Computed values

According to DFT-r2SCAN, MnTa3O6 (Immm) has a net spin moment of 0.00 μB/atom.
According to DFT-r2SCAN, Mg2Sc2O5 (Pbam) has a self-trapping energy for holes of 0.72 eV and a separation between the STH level and the top of the valence band of 1.82 eV.
According to RPBE, La5YIr3 (001) (Cm) has a RPBE adsorption energy of CO of -1.13 eV.
According to r2SCAN+rVV10, the (100) surface of GeSeS (P21/c) has an E_surf of 0.12 J m⁻².
At the DFT-HSE06 level, AuTaO2F2 (Cmmm) shows a calculated E_g of 1.35 eV.
At the DFT-HSE06 level, ordered PbZr0.75Ti0.25O3 (I4mm) shows a net spin moment of 0.00 μB/atom.
At the r2SCAN+rVV10 level, zinc metavanadate (Ccce) shows a bulk modulus of 62 GPa. As measured, ZnV2O6 (monoclinic ambient phase, C2/m) has a bulk modulus of 129 GPa (300 K, high-pressure synchrotron powder XRD).
At the r2SCANh level, Y3FeO6 (Cmc21) shows a calculated direct band gap of 4.22 eV, a bandgap calculated with spin–orbit coupling (SOC) of 3.85 eV, a density of 5.25 g cm⁻³ and a formation energy with respect to competing phases of 11 meV/atom.
According to DFT-r2SCAN, Bi3Ni3O11 (Pn-3) has an atomic volume of 10.7 Å3/atom.
At the DFT-r2SCAN level, TiAu (P4/nmm) (remark: the magnetic order is undecided) shows a net spin moment of 0.01 μB/atom.
According to r2SCAN+rVV10, Rb3Al3TiO8 (Pnma) has a shear modulus G of 34 GPa and a Young's modulus of 85 GPa.
At the an optimally tuned hybrid (PBE-based, with a spin-orbit correction) level, Ag3TaTe2Se2 (Cmm2) shows a calculated difference between the minimum direct gap and the fundamental gap with the optimally tuned hybrid functional of 0.55 eV.